First-principles data

monoclinic boron carbide (B4C) (space group Cm, monoclinic) / r2SCAN0 / formation energy per atom: -0.14 eV per atom [experiment: B4C (R-3m): formation enthalpy -71 kJ/mol, or -0.147 eV/atom (298 K)]
tetragonal bismuth copper oxyselenide (BiCuOSe) (space group P4/nmm, tetragonal) / r²SCAN / longitudinal wave velocity vl: 3.84 km/s / transverse sound velocity: 1.93 km/s / θ_Debye: 246 K [experiment: longitudinal speed of sound 3290 m/s, transverse speed of sound 1.9 km/s (polycrystal, 295 K, ultrasonic pulse-echo), Debye temperature 243 K (298 K, from elastic constants)]
fluorite europium difluoride / PBE+D3 / spin contribution to the Eu magnetic moment: 6.74 μ_B
rock-salt europium(II) telluride / B3LYP / NAC-corrected ω_max at Γ: 135 cm^-1 / zone-centre longitudinal optic mode frequency: 135 cm^-1 [experiment: EuTe (phase not stated): zone-centre LO phonon 145 cm⁻¹ (1.8 K, resonant Raman scattering)]
zinc-blende beryllium sulphide / BEEF-vdW, with its ensemble's spread / formation energy per atom: -1.08 eV per atom [experiment: formation enthalpy -56 kcal/mol, or -1.21 eV/atom (zincblende, 298.15 K, solution calorimetry)]
rhombohedral RbTbSe2 (space group R-3m, rhombohedral) / optB88-vdW (remark: 4f levels left out) / calculated band gap: 1.87 eV
cubic zirconium dodecaboride (ZrB12) (space group Fm-3m, cubic) / r²SCAN / mean atomic volume: 7.8 Å³ per atom [experiment: volume 7.82 Å³/atom (293 K, diffraction)]
PdSe (space group P42/mbc) / MS2 / a: 11.604 Å / length of lattice vector c: 7.035 Å [experiment: a = 11.565, c = 6.998 Å (153 K, diffraction)]